According to r2SCAN+rVV10, FeRhPdZn (#216) has a DOS near E<sub>F</sub> (about ±0.2 eV) of 0.614 states/eV per atom, a mean Fermi velocity ⟨v<sub>F</sub>⟩ of 3.123 10⁵ m/s, a near-E<sub>F</sub> spin polarization of -72.03 % and a largest local magnetic moment (spin contribution) of 3.442 μB.

According to HSE06@PBE, B3 aluminium arsenide has a calculated minimum direct band gap of 2.795 eV. Experimentally, AlAs (F-43m) has a smallest direct gap of 3.13 eV.

According to DD-r2SCANH, Ge2N2O (Cm) has a calculated largest E<sub>g</sub> near the Fermi energy of 5.609 eV and a calculated E<sub>gap</sub> (HOMO-LUMO) of 5.609 eV.

At the r2SCAN+D3(BJ)+SOC level, FrScSe2 (P63/mmc) shows a calculated band gap E<sub>g</sub> of 1.57 eV.

At the LDA level, MoGeSi (#129) (remark: doubtful: it includes the strain energy of another functional's geometry) shows a formation energy from the elements of -0.35 eV per atom.

According to HSE06+D3(BJ), Br<sub>Se</sub> (site 3 of 4) in In<sub>8</sub>Te<sub>3</sub>Se<sub>4</sub>S (#156) (1 out of 12) has a calculated largest E<sub>g</sub> near the Fermi energy of 0.357 eV and a calculated E<sub>gap</sub> (HOMO-LUMO) of 0.000 eV.

At the r2SCAN level, Sn<sub>Mg</sub> (4-fold site) in β′-Mg<sub>9</sub>Si<sub>5</sub> (1 out of 18) shows a DOS near E<sub>F</sub> (about ±0.4 eV) of 0.182 states/eV per atom.

At the TM level, V<sub>S</sub><sup>0</sup> (site 2 of 3) in BeLa<sub>3</sub>CrS<sub>7</sub> (#173) (24-atom supercell) (remark: not the ground state) shows a cell spin magnetic moment of 8 μB and a largest local magnetic moment (spin contribution) of 3.438 μB.

At the AM05 level, YScZr6Cu4 (I4mm) (remark: doubtful: it includes the strain energy of another functional's geometry) shows a formation energy from the elements of -0.09 eV per atom.

According to PBEsol, the (100) surface of Pd5Au (C2/m) (9.0 Å film) has a workfunction of 5.41 eV.

According to r2SCAN, a neutral Ga vacancy (site 1 of 3) in InGa3N4 (R3m) (32-atom cell) has a calculated largest E<sub>g</sub> near the Fermi energy of 0.246 eV and a calculated E<sub>gap</sub> (HOMO-LUMO) of 0.246 eV. Experimentally, InGa3N4 (alloy, P63mc) has a band gap of 2.55 eV (film, 105 nm, 295 K, optical transmission).

At the r2SCAN level, Ti<sub>4</sub>Fe<sub>4</sub>CoIr<sub>3</sub>In<sub>4</sub> (#215) (remark: doubtful) shows a formation energy from the elements of -0.30 eV per atom.

According to HSE06, Ag<sub>Mg</sub> (site 2 of 2) in Mg<sub>3</sub>HgS<sub>4</sub> (#31) (1 out of 12) has a calculated largest E<sub>g</sub> near the Fermi energy of 2.181 eV, a calculated E<sub>gap</sub> (HOMO-LUMO) of 0.644 eV, a cell spin magnetic moment of 1 μB and a largest local magnetic moment (spin contribution) of 0.232 μB.

At the HSE06 level, YZr<sub>5</sub>Zn<sub>6</sub> (#71) (remark: doubtful: it includes the strain energy of another functional's geometry) shows a formation energy from the elements of -0.28 eV per atom.

According to HSE06, the baria(10-10) surface (#194) (3.9 Å thick) has a VBM depth below vacuum of 3.69 eV. Measurements on BaO (Fm-3m) find an ionisation energy of 5 eV (photoemission threshold).

At the HSE06 level, the (11-20) surface of BaInTeO6 (P312) (8.2 Å film) (remark: doubtful: it includes the strain energy of another functional's geometry) shows a γ<sub>surf</sub> of 0.89 J/m^2.

According to r2SCAN, a (110)-oriented slab of Zr<sub>2</sub>AsN (film thickness ~8 Å, {100}-oriented with respect to the parent cubic axes, P in place of the outermost As) has a workfunction of 3.22 eV.

According to HSE06, As<sub>C</sub> in Al<sub>2</sub>CS (#115) (1 out of 8) has a calculated largest E<sub>g</sub> near the Fermi energy of 1.220 eV and a calculated E<sub>gap</sub> (HOMO-LUMO) of 0.000 eV.

According to r2SCAN, the Fe<sub>2</sub>PdNi<sub>6</sub>(001) surface (#12) (14.3 Å thick) has a DOS near E<sub>F</sub> (about ±0.2 eV) of 0.937 states/eV per atom, a near-E<sub>F</sub> spin polarization of -69.92 % and a largest local magnetic moment (spin contribution) of 3.125 μB.

According to LDA, V<sub>Ta</sub><sup>0</sup> in TaNi<sub>3</sub> (#194) (Ni-rich limit, 24-atom supercell) (remark: doubtful: it includes the strain energy of another functional's geometry) has a formation energy of 1.68 eV.

According to r2SCAN+SOC, Ag<sub>Pd</sub> in BaSr<sub>3</sub>Pd (#221) (Ag doping level: 25%) has a DOS near E<sub>F</sub> (about ±0.4 eV) of 0.846 states/eV per atom.

According to AK13, B<sub>C</sub> in HfSiC<sub>2</sub> (#115) (1 out of 16) has a calculated largest E<sub>g</sub> near the Fermi energy of 0.311 eV and a calculated E<sub>gap</sub> (HOMO-LUMO) of 0.311 eV.

According to HSE06, Pb2Mg2As2O8ClF (C2) has a formation energy from the elements of -1.79 eV per atom.

According to rev-vdW-DF2, Hf<sub>2</sub>ZrTiSe<sub>8</sub> (#12) has a DOS near E<sub>F</sub> (about ±0.4 eV) of 0.197 states/eV per atom and an alloy formation enthalpy from the R-3m parent compounds Hf<sub>3</sub>TiSe<sub>8</sub> and Zr<sub>3</sub>TiSe<sub>8</sub> of 0.311 meV atom⁻¹.